* ordered ScAl0.5Ga0.5O3 (No. 8): DFT-PBEsol cell volume per atom 10.9 Å³/atom
* ordered Mg0.5Zn0.5Se (No. 156): MACE-MPA-0 (machine-learned potential) cell volume per atom 25.5 Å³/atom
* Mn2Zr Laves phase: DFT-r2SCAN magnetization M 0.69 μ_B/atom
* ordered In0.5Ga0.5N (No. 8), uniaxially strained by -3% along [001]: GFN1-xTB (tight binding) cell volume per atom 14.7 Å³/atom
* ordered CrCl1.5I1.5 (No. 38): rev-vdW-DF2 calculated VBM–CBM gap 0.86 eV
* SiGe (Cm): r2SCAN+rVV10 calculated VBM–CBM gap 0.61 eV [measured: Si0.5Ge0.5 (alloy, amorphous): optical gap 1.43 eV (film, hydrogenated a-Si,Ge:H, about 50 at.% Ge, magnetron sputtered, Tauc plot)]
* TaSbO5 (No. 6): DFT-PBEsol cell volume per atom 13.7 Å³/atom
* Co2PtSnO4 (No. 12), biaxially strained by -0.8% in the (001) plane: DFT-PBEsol unit-cell parameter a 12.36 Å, cell length b 2.876 Å, c-axis lattice parameter 4.860 Å, crystal density 9.604 g cm⁻³, mean nearest-neighbour distance 1.941 Å, shortest bond length from Co to its first coordination sphere 1.876 Å
* In2GaP2As (P3m1), on the lattice of In2GaP2Sb: HSE03 calculated VBM–CBM gap 0.54 eV
* ordered Ta0.5Nb0.5W (No. 15): DFT-PBE cell volume per atom 16.9 Å³/atom
* HfSrTe6, isolated sheet: DFT-PBE calculated VBM–CBM gap 0.00 eV
* Ta2YLuO8 (No. 5): RPBE directional harmonic mean hole mass ⟨1/mh*⟩⁻¹ 1.892 m_0
* ordered Hg0.6Zn0.4Se0.2Te0.8 (No. 160), biaxially strained by -1.5% in the (0001) plane: revPBE calculated VBM–CBM gap 0.00 eV
* TiN, biaxially strained by -1.5% in the (001) plane: DFT-PBE (remark: without LO-TO splitting) highest-frequency Γ mode without LO–TO splitting 553 cm^-1
* cubic perovskite CaRbCl3: GW (G0W0@PBE) calculated VBM–CBM gap 7.62 eV
* AlIn5N6 (No. 8): PBEsol+D3 calculated smallest valence-to-conduction band gap at the same k-point 0.150 eV
* CdGeI6, isolated sheet: WC ionization energy 6.02 eV
* TiLa2O5 (No. 62), biaxially strained by +1% in the (001) plane: DFT-r2SCAN calculated VBM–CBM gap 3.88 eV
* 4H-ZnS (P63mc), started as P63mc (form 2): MACE-MPA-0 (machine-learned potential) cell volume per atom 20.2 Å³/atom [measured: volume 19.81 Å³/atom (4-layer polytype, diffraction)]
* Ni3Pd2Fe (No. 99): vdW-DF average DOS within approximately ±0.2 eV of the Fermi level 1.330 states/eV per atom, spin polarization P close to the Fermi level -72.93 %, maximum site-projected spin moment 2.823 Bohr magnetons
* MoSTe (No. 160), under 1 GPa pressure: DFT-PBE (remark: doubtful: the gap is so narrow that the bands may be inverted) electron effective mass 0.55 m_0
* BiSc2SbSe4Te2, isolated sheet, isotropic in-plane strain of +1%: DFT-PBEsol (remark: doubtful) electron affinity χ 3.49 eV
* AlGa2N3 (No. 186), ε_biax = -3% in the (10-10) plane, all other strains zero: DFT-PBEsol mean nearest-neighbour distance 1.880 Å, shortest bond length from Al to its first coordination sphere 1.856 Å, maximum distance from Al to its first-shell neighbors 1.881 Å
* CdPbSSe (No. 123): DFT-PBE crystal density 7.020 g cm⁻³, mean nearest-neighbour distance 2.891 Å, unit-cell parameter a 4.197 Å, c-axis lattice parameter 5.782 Å, ⟨dNN⟩ (Cd site, 6-fold coordination) 2.942 Å
* BiLi6As (No. 123): DFT (LDA) directional harmonic mean hole mass ⟨1/mh*⟩⁻¹ 0.255 m_0, Hill shear modulus 32.51 GPa, VRH-averaged elastic modulus E 76.46 GPa, C11 99.01 GPa, C12 -10.83 GPa
* In2Ba6NF (No. 225): DFT-PBEsol cell volume per atom 33.3 Å³/atom
* L10 NiCu (P4/mmm), -2.4% biaxial strain in the (001) plane, other dimensions held: DFT (LDA) (remark: without LO-TO splitting) highest-frequency Γ mode without LO–TO splitting 328 cm^-1
* NaHF2 (R-3m): HSE06@PBE calculated VBM–CBM gap 9.15 eV
* NiMo3Ti2 (No. 8), under 3 GPa pressure: DFT-PBE average DOS within approximately ±0.2 eV of the Fermi level 1.134 states/eV per atom
* ordered Ga0.25Al0.75As (No. 25): GFN1-xTB (tight binding) bulk modulus 64 GPa
* ScTlF4 (No. 123), uniaxially strained by +3% along [001]: DFT-r2SCAN total energy per atom referenced to zero strain 2.531 meV atom⁻¹, σ_uniaxial (tensile > 0) 1.862 GPa
* Ge2Sb2S5, isolated sheet: PET-OMAD-S (machine-learned potential) mean 2D Young's modulus 96.35 N/m